Computed values

At the MACE-MPA-0 (machine-learned potential) level, HfN6Nb5 (P-6m2) shows an elastic stiffness c44 of 181.5 GPa.
At the PBEsol+D3 level, ordered Al2.5Ga1.5BAs5 (R3m) (remark: doubtful: it includes the strain energy of another functional's geometry) shows a mixing enthalpy with respect to R3m Ga4BAs5 and R3m Al4BAs5 of 2.501 meV/atom.
According to PBE+D3, Al2InLiP4Sr (P-42m) has a ΔE_f of -0.6 eV per atom.
At the DFT (PBE) level, beta-zirconium monosilicide (Cmcm) shows an a-axis lattice constant of 3.779 angstrom, a b lattice parameter of 9.961 angstrom and a lattice constant c of 3.765 angstrom. In experiments on it, a = 3.752, b = 9.9, c = 3.749 Å (powder, Debye-Scherrer X-ray diffraction, on the paper's own axes).
At the DFT-LDA level, the (100) surface of AgCuSn (I4/mmm) (8.2 Å film) shows a work function φ of 4.5 eV.
At the DFT-LDA level, a two-dimensional (2D) nanosheet of NbSTe (remark: doubtful) shows a work function φ of 5.2 eV.
According to r2SCAN+D3(BJ), selenium (C2) has a cell volume per atom of 27 Å3/atom. Experiment gives Se (P21/c) a volume of 29.25 Å³/atom (150 K, diffraction).
According to PBE+D3(BJ), Se_W^{×} (next to 6 S) in ordered WS1.5Se0.5 (P3m1) (24-atom host supercell) (remark: doubtful) has a calculated energy gap between occupied and unoccupied states of 0.161 eV.
At the DFT (PBEsol) level, Si_B in behierite (BO4Ta) (1 out of 6) (remark: doubtful) shows a ΔE_sub of 1.8 eV.
At the PET-OMat-S (machine-learned potential) level, a neutral P vacancy (next to 4 Ga) in Ga5AlP2As4 (R3) (24-atom cell, from the pure elements) shows a ΔE_f of 3.1 eV.
At the DFT (PBE) level, ordered ZnGe0.5Si0.5N2 (Pc) shows a theoretical density of 5.358 g/cm³, an average nearest-neighbour interatomic distance of 1.860 angstrom, an a-axis lattice constant of 5.161 angstrom, a b lattice parameter of 6.407 angstrom, a lattice constant c of 5.390 angstrom and a β (conventional cell) of 90.01 °.
According to DFT (PBE), W_Sc (site 3 of 3) in ordered Sc3In0.5Al0.5C (P4/mmm) (1 out of 18) (remark: doubtful: it includes the strain energy of another functional's geometry) has a ΔE_sub of 1.7 eV.
At the DFT (PBEsol) level, V substituting for Mo in MoCrC2 (P63/mmc) (1 in 8) shows an a-axis lattice constant of 2.788 angstrom, a lattice constant c of 10.84 angstrom, an average distance from the impurity site to the 6 nearest atoms of 2.144 angstrom and a relative change in mean atomic volume of -0.856 %.
According to DFT (PBEsol), a two-dimensional (2D) nanosheet of ordered GeS0.25Te0.25Se0.5 has an average nearest-neighbour interatomic distance of 2.511 angstrom, a thickness between the outermost atoms of 2.937 angstrom, an a-axis lattice constant of 7.912 angstrom, a b lattice parameter of 8.229 angstrom, an avg. distance from Se to its 3 NNs of 2.602 angstrom and an avg. distance from Te to its 3 NNs of 2.787 angstrom.
At the DFT-LDA level, a two-dimensional (2D) nanosheet of gallium(II) sulfide (R3m) (2 layers thick) shows an electron affinity of 4.2 eV.
At the DFT (PBEsol) level, macedonite (lead titanate) shows a static relative permittivity of 78. In the lab, it shows a static permittivity of 190 (ceramic, bulk).
At the DFT-LDA level, a (1 0 0) slab of beta-lithium gallate (slab thickness = 10.8 Å) (remark: doubtful: it includes the strain energy of another functional's geometry) shows a specific surface energy of 1.7 J/m².
According to PBE+D3(BJ), vanadium disulfide (P-3m1) has a ΔE_f of -1.0 eV per atom.
At the DFT (PBEsol) level, a (10-10) slab of GaInS3 (R32) (slab thickness = 5.5 Å) shows an electron affinity of 4.4 eV.
At the HSE06 hybrid DFT level, V_Bi^{×} (3-fold site) in Bi2FeLaO6 (R3) (30-atom host supercell) (remark: doubtful) shows a calculated max. energy gap near E_F of 0.675 eV.
At the DFT (PBEsol) level, V_Si^{×} in tetragonal silicon disulfide (I-42d) (24-atom supercell, Si-rich conditions) shows a ΔE_f of 4.5 eV.
At the r2SCAN meta-GGA level, a (11-20) slab of ferroelectric lithium niobate (R3c) (slab thickness = 7.7 Å) shows a specific surface energy of 1.3 J/m².
According to rVV10, a two-dimensional (2D) nanosheet of manganese phosphorus triselenide (C2/m) (2 layers thick) (remark: not the ground state) has a calculated band gap of 0.0 eV. As measured, bulk MnPSe3 (rhombohedral van der Waals layered, R-3) has a band gap of 2.27 eV (optical absorption).
According to DFT (PBEsol), a (10-10) slab of aluminum nitride (slab thickness = 10.8 Å) has a specific surface energy of 2.3 J/m².